Computed values

Measurements on WSe2 (P-6m2) find an optical gap of 1.46 eV (film, 3 layers, photoluminescence). According to HSE, Ta substituting for W (site 1 of 3) in WSe2 (P-6m2) (1 in 12) has a computed largest gap near EF of 1.054 eV and a computed highest occupied to lowest unoccupied eigenvalue gap of 0.000 eV.

At the r2SCAN+D3(BJ) level, rhombohedral WMoSSe3 (R3m) shows a computed largest gap near EF of 0.737 eV and a computed highest occupied to lowest unoccupied eigenvalue gap of 0.737 eV.

At the DD-RSH-CAM level, Sb substituting for S in SO3 (P21/c) (12.5% Sb) (remark: doubtful) shows a computed largest gap near EF of 6.606 eV.

At the HSE level, Ir substituting for Zn in spinel ZnGa2O4 (Fd-3m) (1 in 4) (remark: doubtful) shows a computed largest gap near EF of 1.771 eV.

According to r2SCAN+rVV10+SOC, substitutional Cd on the In site (site 2 of 2) in orthorhombic In4Al3Sb7 (Imm2) (1 in 8) (remark: doubtful) has a computed largest gap near EF of 0.477 eV.

At the PBE0 level, substitutional W on the Ni site in hexagonal perovskite barium nickelate (1 in 6) shows a computed largest gap near EF of 3.259 eV, a computed highest occupied to lowest unoccupied eigenvalue gap of 3.259 eV, a net spin magnetization integrated over the cell of 2 Bohr magnetons and a maximum spin magnetic moment on a single atom of 0.848 Bohr magnetons.

According to r²SCAN, substitutional Ir on the Ti site in ilmenite nickel titanate (R-3) (1 in 8) (remark: not the ground state) has a computed largest gap near EF of 1.136 eV and a computed highest occupied to lowest unoccupied eigenvalue gap of 0.000 eV.

According to HSE, a neutral vacancy on the Al sublattice (site 2 of 5) in monoclinic Al5As2Sb3 (Cm) (70-atom cell) has a computed largest gap near EF of 1.470 eV and a computed highest occupied to lowest unoccupied eigenvalue gap of 0.000 eV.

Experiment gives undoped Ca3SiO (Imma) a band gap of 0.87 eV (powder, diffuse reflectance). According to r²SCAN, substitutional As on the O site in orthorhombic Ca3SiO (Imma) (1 in 6) has a computed largest gap near EF of 0.541 eV and a computed highest occupied to lowest unoccupied eigenvalue gap of 0.000 eV.

Experimentally, undoped Ca2SnO4 (Pbam) has a band gap of 5.05 eV. At the r2SCAN+rVV10 level, Pd substituting for Sn in Ca2SnO4 (Pbam) (1 in 4) shows a computed largest gap near EF of 1.776 eV and a computed highest occupied to lowest unoccupied eigenvalue gap of 1.776 eV.

As measured, Mg2GeO4 (spinel, Fd-3m) has an optical gap of 5.1 eV (film, spectroscopic ellipsometry). At the HISS level, gamma-magnesium orthogermanate shows a computed largest gap near EF of 6.608 eV and a computed highest occupied to lowest unoccupied eigenvalue gap of 6.608 eV.

According to HSE, substitutional Be on the Al site (site 1 of 4) in monoclinic GaAl4NAs4 (Cm) (3.57% Be) has a computed largest gap near EF of 1.030 eV and a computed highest occupied to lowest unoccupied eigenvalue gap of 0.000 eV.